DFT-LDA gives As3 Cl3 S2 Se1 (P1) (53% unlike-species pairs, P1 ordering) (remark: doubtful: it includes the strain energy of another functional's geometry) a formation energy of -0.6 eV/atom. HSE gives Ag7 In1 (Fm-3m) a formation energy of 0.0 eV/atom. GGA-PBEsol predicts that Ba1 Cu1 F6 Ni1 (C2) has a formation energy of -2.3 eV/atom. OFR2 gives Al1 Cu1 Ni2 (P2/m) a formation energy of -0.3 eV/atom. Measurements on Al1 Cu1 Ni2 (alloy, Pm-3m) find a formation enthalpy of -155.6 kJ/mol (high-temperature direct reaction calorimetry). DFT-LDA predicts that C3 I3 N3 (R-3c) (remark: doubtful: it includes the strain energy of another functional's geometry) has a formation energy of 0.1 eV/atom. Measurements on CNI (R3m) find a formation enthalpy of 39.71 kcal/mol (298 K). GGA-PBEsol gives Mo1 S6 W1 (P3m1) a formation energy of -0.1 eV/atom. r²SCAN gives Ge1 Nb2 Ti1 (Cmcm) a formation energy of -0.3 eV/atom. PET-OMat-S (machine-learned potential) predicts that Mn1 Se3 V1 (P21/m) (remark: doubtful: it includes the strain energy of another functional's geometry) has a formation energy of -0.6 eV/atom. GGA-PBEsol gives In1 S2 Sc1 (R3m) a formation energy of -1.3 eV/atom. HSE predicts that La2 O2 Pd1 Sb2 Zn1 (P-4m2) (remark: doubtful: it includes the strain energy of another functional's geometry) has a formation energy of -2.0 eV/atom. r²SCAN gives Hf5In (Cmmm) a formation energy of -0.1 eV/atom. MACE-MPA-0 (machine-learned potential) gives Cd1 Fe3 N4 (Pc) a formation energy of 0.2 eV/atom. r2SCAN+D3(BJ) predicts that Ba2 Ge1 Mg2 Si1 (Pmc21) has a formation energy of -0.5 eV/atom. GGA-PBEsol predicts that ErNiAs (F-43m) has a formation energy of -0.9 eV/atom. GGA-PBEsol predicts that Mg4Sn4TeSSe6 (Cm) has a formation energy of -0.8 eV/atom. GGA-PBEsol gives Au1 Ni1 Sn2 (P21/m) a formation energy of -0.2 eV/atom. r²SCAN predicts that In5Ga2PSb6 (R3m) has a formation energy of -0.2 eV/atom. r2SCAN+D3(BJ) predicts that Br6 Hf1 Li2 (P-31m) has a formation energy of -1.9 eV/atom. RPA@r2SCAN gives Cr1 Fe1 W1 (Imma) a formation energy of 0.1 eV/atom. r²SCAN predicts that In1 Sc2 Zn5 (Amm2) has a formation energy of -0.3 eV/atom. OFR2 predicts that CsCrSe2 (R-3m) has a formation energy of -0.9 eV/atom. GGA-PBEsol gives Ge1 Ir4 Si3 Zr4 (Pm) a formation energy of -1.1 eV/atom. rSCAN gives Ge1 Ir2 Zn1 (Fm-3m) (remark: doubtful: it includes the strain energy of another functional's geometry) a formation energy of -0.2 eV/atom. MACE-MPA-0 (machine-learned potential) predicts that Mg4 O8 Ti1 Zr1 (P-1) has a formation energy of -3.0 eV/atom. HSE gives Fe4 Hf3 In1 (R-3m) a formation energy of 0.3 eV/atom. r²SCAN predicts that Li8 Pd1 (I4/mmm) has a formation energy of -0.1 eV/atom. MACE-MPA-0 (machine-learned potential) predicts that CuSn2O3 (P4mm) (remark: doubtful: it includes the strain energy of another functional's geometry) has a formation energy of -1.1 eV/atom. r2SCAN+rVV10 predicts that Ca2 F2 Li2 S1 Te1 (P4mm) has a formation energy of -2.6 eV/atom. GGA-PBEsol predicts that B4 In1 Mg1 (P6/mmm) has a formation energy of 0.2 eV/atom. LAK gives Cu7 Ni1 (I4/mmm) (remark: doubtful: it includes the strain energy of another functional's geometry) a formation energy of 0.0 eV/atom. GGA-PBEsol predicts that Co4 Fe3 Ga2 (P-3m1) has a formation energy of -0.2 eV/atom. GGA-PBEsol gives Lu5 S1 Se4 (I4/mmm) a formation energy of -1.7 eV/atom.